With PBE+D3(BJ), we obtain for P2S3 in P-1 a V/N of 22.1 A^3/atom. With DFT (PBE), we obtain for the (100) surface of HfZr4O10 in I4/m (8.0 Å film) a calculated energy gap of 0.74 eV. With r2SCAN meta-GGA, we obtain for the (010) surface of YIn2N3 in Immm (9.7 Å film) an electron affinity (EA) of 3.47 eV. With PET-OMat-S (machine-learned potential), we obtain for Sn_Al in Al4Ni3Co in Im-3m (1 in 16) a substitution energy of 1.67 eV. With PET-OMat-S (machine-learned potential), we obtain for VHfO4 in Pmc2_1 an isotropic shear modulus μ (Hill approximation) of 24.00 GPa, a Young's modulus E in the Hill approximation of 65.25 GPa, a highest zone-center phonon frequency of the computed cell of 937.9 cm⁻¹, a Poisson's ratio (Hill) of 0.359, a speed of sound (longitudinal, polycrystalline) of 5.005 km/s and a speed of sound (shear waves, polycrystal) of 2.345 km/s. With DFT (PBE), we obtain for zinc-blende ZnTe(110) (13.1 Å film) a surface energy σ of 0.25 J/m². In experiments on it, the surface energy is 0.56 J/m² ((110) face, fracture energy, fracture experiments). Calculations on Sr2TiVO6 in P4/mmm with DFT (PBE) yield a V/N of 11.9 A^3/atom. With DFT-LDA, we obtain for a 2D sheet of 3R-MoS2 (1 layer) an ionisation energy of 6.16 eV. In the lab, MoS2 (2H monolayer, P63/mmc) shows an ionisation energy of 6.02 eV (monolayer, UPS). Calculations on ordered Hg0.5Zn0.5Se(10-10) in P6_3mc (11.0 Å film) with Stillinger-Weber (force field) yield a surface energy σ of 0.59 J/m². Calculations on alpha-Al2O3(0001) in R-3c (8.7 Å film) with HSE06@PBE yield a calculated energy gap of 6.57 eV. Experimentally, bulk Al2O3 (alpha (corundum), R-3c) has an optical gap of 8.7 eV (optical absorption). With CHGNet 0.3.0 (machine-learned potential), we obtain for AlB3P4 in P-43m a V/N of 13.7 A^3/atom. With HSE06 hybrid DFT, we obtain for ordered AlP0.6As0.4(11-20) in R3m (4.0 Å film) a calculated energy gap of 2.89 eV. With MACE-MPA-0 (machine-learned potential), we obtain for Ta3AlCN3 in Pmm2 a highest zone-center phonon frequency of the computed cell of 550.1 cm⁻¹. Calculations on a 2D sheet of 1T-TiTe2 in P-3m1 (3 layers) with r2SCAN+D3(BJ)-ATM+SOC yield a near-Fermi-level density of states (DOS, window half-width ≈ 0.2 eV) of 0.419 states/eV per atom. Calculations on ordered Si0.75Ge0.25O2 in C2 with MACE-MPA-0+D3(BJ) (machine-learned potential) yield a mixing energy relative to SiO2 and GeO2 in the P41212 structure of 4.216 meV atom⁻¹. With PET-MAD-S 1.6+D3(BJ) (machine-learned potential), we obtain for Zr4SnHf3S16 in C2/m a bulk modulus K of 37 GPa. Calculations on SrCaPbSnO6 in Cm with PBE+D3(BJ) yield a formation energy of -2.02 eV per atom. Calculations on W3VSi8(010) in Immm (7.9 Å film) with r2SCAN+rVV10 yield a calculated energy gap of 0.00 eV. With DFT (PBE), we obtain for ordered Ge1.5Si5.5C in Cm a formation energy of 0.23 eV per atom. Calculations on neutral V_Ta (site 3 of 3) in ordered Ta0.5Nb0.5N in Pm (24-atom cell) with revTPSS yield a near-Fermi-level density of states (DOS, window half-width ≈ 0.4 eV) of 0.248 states/eV per atom. With DFT (PBEsol), we obtain for IrMn2Ge(110) in F-43m (6.2 Å film) a net magnetic moment μ of 1.61 μB per atom. Calculations on orthorhombic Sn2Ni3(001) (12.3 Å film) with r2SCAN meta-GGA yield a WF of 4.68 eV. With DFT (PBE), we obtain for NiCoSi4(101) in P4/mmm (12.4 Å film) a WF of 4.93 eV. With DFT (PBE), we obtain for the (11-20) surface of Lu in P63/mmc (8.8 Å film) a near-Fermi-level density of states (DOS, window half-width ≈ 0.2 eV) of 1.870 states/eV per atom. Calculations on SnPbSeTe(11-20) in R3m (8.8 Å film) with SCAN (remark: doubtful: it includes the strain energy of another functional's geometry) yield a surface energy σ of 0.25 J/m². With DFT (PBEsol), we obtain for CoYO3(11-20) in R-3c (5.3 Å film) an electron affinity (EA) of 4.86 eV. With DFT (PBEsol), we obtain for Ge_Sb (site 1 of 2) in a sheet of BiScSb2Te6 (1 in 4) (remark: doubtful) a WF of 4.93 eV. Calculations on 6H-SiC in P6_3mc with DFT (PBEsol) yield an a-axis lattice constant of 3.079 Å and a unit cell dimension c of 15.11 Å. In the lab, it shows a = 3.082, c = 15.112 Å (α). With DFT-LDA, we obtain for the (001) surface of FeB-type TiSi in Pnma (9.9 Å film) a near-Fermi-level density of states (DOS, window half-width ≈ 0.2 eV) of 0.860 states/eV per atom. With DFT (PBEsol), we obtain for CdIn2Se4 in P-42m (remark: doubtful) a static εr of 11.8. With DFT (PBE), we obtain for a (110)-oriented film of TlNa (about 8 Å thick, with Cd for the outermost Na) an average nearest-neighbour interatomic distance of 3.288 Å, a thickness d from the bottommost to the topmost atom of 6.054 Å and a nearest-neighbor distance between a substituted site and the rest of the film of 3.225 Å. Calculations on InGaSc2O6 in Cm with MACE-MPA-0 (machine-learned potential) yield a highest zone-center phonon frequency of the computed cell of 663.5 cm⁻¹.